formula; space group; functional; computed E_gap [eV]; experimental value
RbNaLi6Si8O20; P2/m; HSE; 6.02; -
Rb2HfO2(O2); C2/c; HSE; 5.40; -
AlRhF6; P21/c; HSE; 3.59; -
Zr(TeO3)2; P41212; HSE; 4.54; -
Al4Sb3As; P-43m; an optimally tuned hybrid with spin-orbit coupling; 1.38; -
GaAlS2; R3m; r2SCAN+rVV10; 1.65; -
Mg4ZnSe5; R3m; HSE; 3.05; -
Li2SrGeS4; I-42m; HSE; 3.24; band gap 3.75 eV (tetragonal)
ZnAl7As8; F-43m; r²SCAN; 0.00; -
m-lanthanum orthovanadate; -; HSE; 5.15; optical gap 3.4 eV (roughly, from a Tauc plot that assumes an indirect gap, at room temperature, by diffuse reflectance, on a polycrystal)
K5Na24Cu; I-42m; r²SCAN; 0.00; -
Ti21Mo7N30; P-31m; r²SCAN; 0.00; -
FeIn2SnO6; Ibca; r2SCAN+U; 0.24; -
Tl2CdO2; P63mc; DD-r2SCANH with spin-orbit coupling; 1.40; -
SrAs2O6; P-31m; HSE; 5.60; -
calcite-type SrCO3; R-3c; HSE; 6.50; -
MgZnGaS3Cl; Pc; HSE; 2.65; -
AgZn2InS4; Pc; HSE; 2.21; Ag0.5In0.5ZnS2 (alloy): optical gap 1.95 eV (solid solution of ZnS and AgInS2)
Ba3PtZrSe4S2; Cc; r²SCAN; 1.64; -
LiPd2GaSe4; P4/nmm; r²SCAN; 0.75; -
GaAlGeO5; Pnma; HSE; 4.24; -
In2Cr3O12; Ia-3d; HSE; 3.67; -
Sr3LaSbTe3; P4/mmm; HSE; 0.65; -
zinc blende ZnTe; -; HSE; 2.30; band gap 2.2 eV (cubic, 298 K)